First-principles data

monoclinic Sn3SiGe4 in Cm (ε_[001] = +1.5%, uniaxial) was studied in GGA-PBEsol (remark: without LO-TO splitting), where its highest Γ-point phonon frequency equals 330 1/cm.

trigonal TiPtS3Se in P3m1 (-0.8% equibiaxial strain in (0001)) was studied in r2SCAN+D3(BJ) (remark: without LO-TO splitting), where its highest Γ-point phonon frequency equals 370 1/cm.

trigonal SrCuO6I in P312 was studied in GGA-PBEsol (remark: without LO-TO splitting), where its highest Γ-point phonon frequency equals 680 1/cm.

Ga3P2Sb in P-4m2 was studied in PET-MAD-S 1.6+D3(BJ) (machine-learned potential) (remark: without LO-TO splitting), where its highest Γ-point phonon frequency equals 373 1/cm. As measured, Ga3P2Sb (alloy, F-43m) has a highest zone-centre phonon of 335 cm⁻¹ (film, Raman scattering).

rhombohedral BaTaN2 in R-3m was studied in GGA-PBEsol (remark: without LO-TO splitting), where its highest Γ-point phonon frequency equals 564 1/cm.

tetragonal CdZn4O5 in I4/mmm was studied in GGA-PBEsol (remark: without LO-TO splitting), where its highest Γ-point phonon frequency equals 515 1/cm.

cubic BaSrRhNiO6 in F-43m was studied in GGA-PBEsol (remark: doubtful; without LO-TO splitting), where its highest Γ-point phonon frequency equals 543 1/cm.

Within GGA-PBEsol, monoclinic Ca2Ga3Al in Cm (remark: without LO-TO splitting) is found to have a highest Γ-point phonon frequency of 291 1/cm.

Within GGA-PBEsol, hexagonal Zn2C in P63/mmc (remark: without LO-TO splitting) is found to have a highest Γ-point phonon frequency of 454 1/cm.

Within GGA-PBEsol, In3Al3As2Sb4 in P3m1 (remark: without LO-TO splitting) is found to have a highest Γ-point phonon frequency of 345 1/cm.

rhombohedral NiSnF6 in R-3 (at 10 gigapascals) was studied in HSEsol (remark: without LO-TO splitting), where its highest Γ-point phonon frequency equals 661 1/cm.

Within DFT-LDA, InGa2AlSb2As2 in Cm (remark: without LO-TO splitting) is found to have a highest Γ-point phonon frequency of 340 1/cm.

zinc-blende gallium(III) antimonide in F-43m was studied in GGA-PBEsol (remark: without LO-TO splitting), where its highest Γ-point phonon frequency equals 220 1/cm. In experiments on it, the highest zone-centre phonon is 225.6 cm⁻¹ (zinc blende, Raman scattering).

Within SevenNet-0 (machine-learned potential), Zr2Pt2GePb in R3m (remark: without LO-TO splitting) is found to have a highest Γ-point phonon frequency of 193 1/cm.

tetragonal Ti2Ni in I4/mmm (+2.4% equibiaxial strain in (001)) was studied in PET-OMAD-S (machine-learned potential) (remark: without LO-TO splitting), where its highest Γ-point phonon frequency equals 313 1/cm.

Within HISS, tetragonal NbAu in P4/mmm (remark: without LO-TO splitting) is found to have a highest Γ-point phonon frequency of 179 1/cm.